When unstrained Sr3V2O8 (R-3m) is measured, the band gap is 3.75 eV (powder, UV-vis diffuse reflectance). With DFT (PBEsol), we obtain for Sr3V2O8 (R-3m) (+2.4% uniaxial strain parallel to [0001]) a calculated band gap of 3.6 eV.
As measured, unstrained ZrO2 (tetragonal, P42/nmc) has a band gap of 5.8 eV. Calculations on tetragonal ZrO2 (biaxially strained by +3.6% in the (001) plane, cell otherwise fixed) with HSE06@PBE yield a calculated band gap of 5.5 eV.
With hybrid DFT (HSE06), we obtain for Ge3TiO8 (C2/m) (cell parameters taken from Ge3SiO8) a calculated band gap of 3.9 eV.
With DFT (LDA), we obtain for ordered Sn0.125Ge0.875Se (Cm) (+2% uniaxial strain parallel to [100]) a calculated band gap of 0.7 eV.
In the lab, Si3N4 (Fd-3m) shows a band gap of 4.8 eV (c (cubic)). Calculations on gamma-Si3N4 (Fd-3m) with hybrid DFT (HSE06) yield a calculated band gap of 4.7 eV.
Calculations on TaZrTi2Si8 (Amm2) with DFT (r2SCAN) yield a calculated band gap of 0.0 eV.
With DFT (PBE), we obtain for IrMoO5 (Amm2) a calculated band gap of 0.0 eV.
Calculations on IrPtP2F2 (P3m1) (at 1.5 GPa) with r2SCAN+rVV10 yield a calculated band gap of 0.0 eV.